Calculated properties

| formula | symmetry | system | method | remark | energy of formation [eV per atom] | experimental value |
|---|---|---|---|---|---|---|
| ZnCdTi2O6 | R3 | 1 + 1 superlattice | RPA@r²SCAN | - | -2.51 | - |
| La4Zn2Al | #166 | - | r²SCAN+SOC | doubtful: it includes the strain energy of another functional's geometry | -0.24 | - |
| LaYAs2Te2 | #26 | (1,1) superlattice | PET-MAD-S 1.6 (machine-learned potential) | - | -1.41 | - |
| VCoSiGe | Pmm2 | 1 + 1 superlattice | DFT (r2SCAN) | - | -0.21 | - |
| Pd2In3 | #164 | - | DFT (PBEsol) | - | -0.50 | formation enthalpy -285 kJ/mol (at 300 K, by direct drop calorimetry) |
| Sr2SiGeO6 | #123 | (1,1) superlattice | BEEF-vdW | - | -2.49 | - |
| Ti2W2Co2CuAg | #6 | (1,1) superlattice | hybrid DFT (HSE06) | doubtful: it includes the strain energy of another functional's geometry | 0.35 | - |
| KHSO3 | #2 | - | MACE-MPA-0+D3(BJ) (machine-learned potential) | - | -1.66 | - |
| CsRbCd2SbBi | #28 | (2,2) superlattice | PET-OMat-S (machine-learned potential) | - | -0.36 | - |
| Ta2Mo2CoIrRh2 | Pmmm | 2 + 2 superlattice | DFT (PBEsol) | - | -0.31 | - |
| TaW3 | #225 | - | hybrid DFT (HSE06) | - | -0.09 | - |
| MgCdTeSe | #123 | (3,3) superlattice | DFT (PBEsol) | - | -0.67 | - |
| cubic perovskite CaNbO3 | Pm-3m | - | RPA@r²SCAN | - | -2.88 | - |
| Hf2Zr2RuRh3 | Amm2 | 1 + 1 superlattice | PET-OMat-S (machine-learned potential) | - | -0.81 | - |
| BaSrCa2Ag2 | #38 | (1,1) superlattice | DFT (LDA) | doubtful: it includes the strain energy of another functional's geometry | -0.10 | - |
| wolframite-type MnMoO4 | P2/c | - | DFT (PBEsol) | not the ground state | -1.91 | MnMoO4 (monoclinic, C2/m): formation enthalpy -2.0584 eV/atom (298 K) |